DFT results

Formula; Symmetry; System; Functional; Remark; Result; measured
HfSnGe2O8; Cmm2; -; DFT-r2SCAN; without LO-TO splitting; top zone-centre optical mode 826 1/cm; -
Na2BeGeSe3S; P1; -; DFT-r2SCAN; doubtful: two programs disagree under PBEsol; volume 23 Å³/atom; -
PbLa2SnO6; R3; -; DFT-PBEsol; -; calculated band-gap energy 2.7 eV; -
Ba2CdO3; P-3m1, No. 164; -; DFT-PBEsol; -; volume 18 Å³/atom; -
Ra3BaO4; Cmmm; -; DFT-r2SCAN; doubtful; reciprocal of the direction-averaged inverse hole effective mass 0.919 m₀; -
1T-titanium disulfide; -; -; r2SCAN+D3(BJ); -; volume 19 Å³/atom; volume = 19.14 Å³/atom (diffraction)
InSnSb; P63mc, No. 186; +2.4% [0001] uniaxial strain, lateral dimensions fixed; PET-OMAD-S (machine-learned potential); -; lowest zone-center optical phonon frequency (negative if imaginary) 44.27 1/cm; -
ScRuRhGa; F-43m, No. 216; -; DFT-PBEsol; -; ΔE_f -0.7 eV per atom; -
tantalum pentoxide; Cmmm, No. 65; pressurized to 9 GPa; DFT-r2SCAN; -; volume 13 Å³/atom; Ta2O5 (Pmmm) at ambient pressure: volume = 12.73 Å³/atom (diffraction)
MgCd2S3; I-4m2, No. 119; uniaxial strain ∥ [001]: +1.5%; DFT-r2SCAN; -; "lowest zone-center optical phonon frequency (negative if imaginary) 51.65 1/cm; directionally averaged lattice thermal conductivity κ_L at 300 K 9.937 W/m-K; 300 K lattice thermal conductivity (LTC) transverse to the c axis 10.88 W/m-K; isotropic average of the lattice thermal conductivity tensor at 300 K in the absence of isotopic disorder 10.24 W/m-K"; -
MgZnGe2As4; Pc, No. 7; -; DFT-HSE06; -; calculated band-gap energy 1.2 eV; -
LaLiSTe; R-3m, No. 166; -; TASK; -; electron band mass 1.37 m₀; -
M-LiTa3O8; -; -; r2SCAN+D3(BJ); doubtful: it includes the strain energy of another functional's geometry; ΔE_f -3.1 eV per atom; -
TiV2C2; Immm; -; DFT-HSE06; -; θ_D from elastic constants 808.4 K; -
InGaS2; R3m; +1% uniaxial strain along [0001]; rVV10; without LO-TO splitting; top zone-centre optical mode 317 1/cm; -
NaSrCdBi; F-43m, No. 216; -; SevenNet-0 (machine-learned potential); -; ΔE_f -0.5 eV per atom; -
barium antimonate; Pbam, No. 55; -; N12; -; K_0 135 GPa; -
HfNbCu2Si4; P4mm, No. 99; -; DFT-HSE06; -; DOS within ~0.2 eV of E_F 0.139 states/eV per atom; -
TiPd7; I4/mmm, No. 139; biaxial ε_∥ = -1.2%, (100) plane; EAM (force field); -; volume 15 Å³/atom; -
PdIn; Pm-3m, No. 221; +1.6% [110] uniaxial strain, lateral dimensions fixed; DFT (LDA); without LO-TO splitting; top zone-centre optical mode 150 1/cm; -
B11 TiCu; -; +4.5% shear, axes [100] and [001]; DFT-HSE06; without LO-TO splitting; top zone-centre optical mode 324 1/cm; -
delafossite copper aluminum oxide; R-3m, No. 166; +2% [0001] uniaxial strain, lateral dimensions fixed; CAM-B3LYP; -; calculated smallest direct gap 7.189 eV; -
Sc4PSe3; Pm-3m, No. 221; -; DFT-HSE06; without LO-TO splitting; top zone-centre optical mode 295 1/cm; -
CN; Pnnm, No. 58; biaxial ε_∥ = +2.4%, (010) plane; WC; doubtful: the k-points may have missed a band edge, or a crossing of bands; calculated band-gap energy 3.7 eV; -
Sr3Sc4O9; R3, No. 146; -; DFT-PBEsol; without LO-TO splitting; top zone-centre optical mode 720 1/cm; -
TaNbC2; Pmmn, No. 59; -; DFT-PBEsol; -; ΔE_f -0.7 eV per atom; -
Ca2PbSe3; P-3m1, No. 164; -; DFT-PBEsol; -; "reciprocal of the direction-averaged inverse hole effective mass 0.316 m₀; arithmetic mean of the Voigt and Reuss shear moduli 31.56 GPa; VRH Young's modulus 78.83 GPa; elastic constant C11 89.67 GPa; elastic constant C12 27.06 GPa"; -
NbIrCo; P63/mmc, No. 194; -; DFT-HSE06; -; DOS within ~0.2 eV of E_F 0.520 states/eV per atom; -
dehydroxylated pyrophyllite (Al2Si4O11); P-1; -; r2SCAN+D3(BJ); -; "unit-cell parameter a 5.180 Å; length of lattice vector b 5.186 Å; unit-cell edge length c 9.389 Å; mass density 2.614 g/cc; mean nearest-neighbour (NN) spacing 1.628 Å"; a = 5.191 Å (powder X-ray diffraction, on the paper's own axes)
K2CaTa2O7; I4/mmm, No. 139; -; DFT-PBEsol; -; "lowest zone-center optical phonon frequency (negative if imaginary) -97.61 1/cm; ε_∞ (isotropic average) 4.175; long-wavelength index of refraction (isotropic average) 2.043; optical anisotropy Δn (n_e − n_o) -0.129"; -
Zn5S2Te3; I-4m2; -; Stillinger-Weber (force field); -; "arithmetic mean of the Voigt and Reuss shear moduli 25.44 GPa; VRH Young's modulus 68.77 GPa; elastic constant C11 143.9 GPa; elastic constant C12 53.14 GPa; elastic constant C13 57.95 GPa; elastic constant C33 87.81 GPa"; -
CuNiAuIn2; Cm, No. 8; -; PET-OMat-S (machine-learned potential); -; highest zone-center phonon frequency of the computed cell 218.2 1/cm; -